First-principles data

| formula | symmetry | functional | remark | result | measured |
|---|---|---|---|---|---|
| ZnGaAl2Sb4 | I-42m | PBEsol, Reuss's bound at 300 K | - | PBEsol Reuss bulk modulus K_R at 300 K 50.5 GPa | - |
| Sm2Bi2Si3O12 | I213 | HSE06 hybrid DFT | 4f levels left out | calculated band gap E_g 5.7 eV | - |
| Na2TiTaS4 | P2/m | r2SCAN meta-GGA | - | maximum on-site magnetic moment 0.84 μB; μ_0M_s 0.00 T; modulus of the electron spin polarization P(E_F) 0.0 %; energy gain of the FM state over the most stable alternative spin configuration -38 meV per magnetic atom | - |
| Ca2InN | Cmcm | anisotropic Eliashberg theory in PBEsol | - | superconducting critical temperature T_c (anisotropic Migdal–Eliashberg) 2.6 K | superconducting temperature = 0.6 K (from the heat capacity's jump, on a polycrystal) |
| Zr2Pd2Bi | P4/mbm | the learned potential PET-MAD, at its own relaxed structure and not DFT's | - | average atomic volume at the MLIP-relaxed geometry 20.00 A^3/atom; ΔE_f (MLIP-only relaxation) -0.605 eV per atom; E_hull (ML potential only, no DFT relaxation) 70 meV/atom | - |
| SrMgH4 | Cmc21 | HSE06 hybrid DFT | - | calculated lowest direct bandgap 4.20 eV | - |
| B2 TlCl | - | r2SCAN, of the electrons alone | - | birefringence Δn 0.000; refr. index 2.262 | refractive index = 2.25 (printed as n_e) |
| WMo2Se4S2 | Amm2 | HSE06 hybrid DFT | - | calculated lowest direct bandgap 1.94 eV | - |
| CrP2 | Cmc21 | r2SCAN meta-GGA | - | crystallographic density D_x 4.93 g/cm^3; ΔE vs. competing phases 96 meV/atom; cohesive energy 3.75 eV per atom; DOS at E_F 0.07 per eV per atom | - |
| PbIBr | R-3m | r2SCAN+rVV10 | - | ΔE_f -0.9 eV per atom | - |
| Y8Ru4N3 | P4mm | r2SCAN+rVV10 | - | magnetic moment per atom 0.0 μ_B/atom | - |
| Cs2AsF5 | I4mm | r2SCAN meta-GGA | - | crystallographic density D_x 3.99 g/cm^3; ΔE vs. competing phases 17 meV/atom; cohesive energy 3.75 eV per atom | - |
| RbK2TbCl6 | R3 | r2SCAN meta-GGA | - | d_h 13.4 pC/N; max. piezoelectric shear coefficient d_shear 27.4 pC/N | - |
| RbNaP2O6 | P1 | r2SCAN+rVV10 | - | ΔE vs. competing phases 33 meV/atom | - |
| C2HN3 | Cmc21 | r2SCAN, for one domain at 0 K | - | magnitude of d_33 along [001] 0.5 pC/N | - |
| Hg2W2O7 | P-1 | r2SCAN meta-GGA | - | atomic volume 16 A^3/atom | - |
| CsRh2Cd4 | P4/mmm | r2SCAN meta-GGA | - | crystallographic density D_x 6.77 g/cm^3; ΔE vs. competing phases 109 meV/atom; cohesive energy 2.32 eV per atom; DOS at E_F 0.45 per eV per atom | - |
| Hg2SnSe4 | I-42m | r2SCAN meta-GGA | - | crystallographic density D_x 6.61 g/cm^3; ΔE vs. competing phases 9 meV/atom; cohesive energy 2.36 eV per atom | Hg2SnSe4 (thiogallate (defect chalcopyrite), I-4): density = 7.03 g/cm³ |
| Na2MoSe4 | I-42m | r2SCAN meta-GGA | - | atomic volume 30 A^3/atom | - |
| Ca2PdPt2 | Immm | phonons alone in PBEsol, at 300 K | - | electron λ_mfp(300 K) 17.0 nm | - |
| Li2SiO3 | Cmc21 | r2SCAN+rVV10 | - | calculated band gap E_g 6.0 eV | - |
| TiTaB4 | P6/mmm | phonons alone in PBEsol, at 300 K | - | electron λ_mfp(300 K) 17.7 nm | - |
| (HF)(ClF) | Cmc21 | r2SCAN+D4 | - | ΔE_f -1.0 eV per atom | - |
| MgGa2 | P63/mmc | linear response in PBEsol | - | electron-phonon coupling constant λ 0.58 | - |
| Ir2GaGe | P21/m | DFT (PBEsol) | - | crystallographic density D_x 14.75 g/cm^3; DOS at E_F 0.27 per eV per atom | - |
| AuCu3-type YTl3 | Pm-3m | DFT (PBEsol) | - | ρ(300 K) for 8 nm × 8 nm wire 30.6 μΩ·cm | - |
| Pb2AuI7 | P-1 | r2SCAN+rVV10 | - | ΔE_f -0.5 eV per atom | - |
| GeNb3S6 | P63/mcm | r2SCAN+rVV10 | - | atomic volume 19 A^3/atom | volume = 19.47 Å³/atom (diffraction) |
| TlZnMoO4(OH) | P21/c | r2SCAN+rVV10 | - | calculated band gap E_g 2.4 eV | - |
| NiRuSb2 | P21/m | r2SCAN+rVV10 | - | atomic volume 18 A^3/atom | - |
| CuS | P-3m1 | DFT (PBEsol) | - | ρ(300 K) for 8 nm × 8 nm wire 39.5 μΩ·cm | - |
| Na2GeSe3 | Cmc21 | DD-RSH-CAM with spin-orbit coupling | - | calculated lowest direct band-to-band transition energy minus band gap in DD-RSH-CAM 0.00 eV | - |